Crystal & Space group & Method & Volume [Å³/atom] & expt. \\
\hline
Si5Ge2C & P-42m & LDA & 17.2 & - \\
Mo$_{2}$W$_{3}$ & C2/m & r²SCAN & 15.9 & - \\
Zn2SSe & R3m & PET-OMAD-S (machine-learned potential) & 20.8 & - \\
LiZn2Mn3O8 & R3m & MACE-MPA-0 (machine-learned potential) & 10.8 & - \\
GeSi2N4 & Pm & PET-MAD-S 1.6 (machine-learned potential) & 11.0 & - \\
zinc-blende InP & F-43m & PBE & 26.5 & volume 25.03 Å³/atom (diffraction) \\
CdHgS$_{3}$Zn & Cm & Stillinger-Weber (force field) & 23.1 & - \\
AsIn$_{4}$P$_{3}$ & P$\bar{4}$3m & LDA & 25.5 & - \\